Calculated properties

formula & symmetry & system & theory & volume [Å3/atom] & expt. \\
\hline
Al$_{2}$N$_{4}$SnZn & #121 & - & optPBE-vdW & 12.2 & - \\
Mg4CdSe2Te3 & R3m & - & r²SCAN & 31.0 & - \\
C18H16N2O4 & P-1 & -1% biaxial strain in the (100) plane & rVV10 & 9.2 & unstrained C18H16N2O4 (P-1): volume = 9.92 Å³/atom (293 K, diffraction) \\
O$_{2}$Ti & #227 & - & PBEsol+D3(BJ) & 23.9 & O2Ti (P42/mnm): volume = 10.39 Å³/atom (300 K, diffraction) \\
Mg2Cd8S6TeSe3 & Pm & - & GGA-PBEsol & 26.1 & - \\
HfSbO4 & C2/m & - & r²SCAN+D3(BJ) & 13.9 & - \\
ordered Ga$_{0.5}$Al$_{0.5}$Sb$_{0.5}$As$_{0.5}$ & #25 & - & PBEsol+D3(BJ) & 25.1 & - \\
PtPdSi & Amm2 & -1.5% uniaxial strain along [100] & r²SCAN & 14.3 & - \\